{"formula": "β-H2CdO2", "case": "Tl replacing Cd (Tl_Cd), site fraction 1/9", "xc": "PBE+D4", "calculated largest energy gap near the Fermi level [eV]": 0.903, "calculated energy gap between occupied and unoccupied states [eV]": 0.000, "experiment": "H2CdO2 (P-3m1): band gap = 4.45 eV (nanostructure, 40 nm, optical absorption)"}
{"formula": "Cs6ZnSnS6", "sg": "Cm, No. 8", "xc": "HSE06@PBE", "calculated largest energy gap near the Fermi level [eV]": 3.068, "calculated energy gap between occupied and unoccupied states [eV]": 3.068}
{"formula": "rhombohedral BiAlO3", "sg": "R3c, No. 161", "case": "neutral Al vacancy defect (v_Al), 40-atom supercell", "xc": "hybrid DFT (HSE06)", "calculated largest energy gap near the Fermi level [eV]": 2.889, "calculated energy gap between occupied and unoccupied states [eV]": 0.000}
{"formula": "tetragonal dizinc titanate", "case": "Ga replacing Zn (Ga_Zn) (4-fold site), site fraction 1/8", "xc": "DFT (PBE)", "remark": "doubtful", "calculated largest energy gap near the Fermi level [eV]": 2.135, "experiment": "undoped Zn2TiO4 (cubic inverse spinel, Fd-3m): optical gap = 3.44 eV (direct Tauc plot, phase assigned within multiphase powder, diffuse reflectance Tauc plot)"}
{"formula": "RbCuTe", "sg": "P4/nmm, No. 129", "case": "+1% biaxial strain in the (001) plane", "xc": "DFT (PBE)", "calculated largest energy gap near the Fermi level [eV]": 0.516, "calculated energy gap between occupied and unoccupied states [eV]": 0.516}
{"formula": "CaHgOS", "sg": "P63mc", "case": "Y substituting for Ca, under +1.6% of biaxial strain in the (0001) plane (on the ordered crystal's own axes), 1 in 8", "xc": "DFT (PBEsol)", "calculated largest energy gap near the Fermi level [eV]": 0.689, "calculated energy gap between occupied and unoccupied states [eV]": 0.000}
{"formula": "rock-salt lithium chloride", "xc": "DFT (PBEsol)", "calculated largest energy gap near the Fermi level [eV]": 6.335, "calculated energy gap between occupied and unoccupied states [eV]": 6.335, "experiment": "band gap = 9.4 eV"}
{"formula": "SnSi4C5", "sg": "P3m1, No. 156", "xc": "DFT (PBEsol)", "calculated largest energy gap near the Fermi level [eV]": 0.506, "calculated energy gap between occupied and unoccupied states [eV]": 0.506}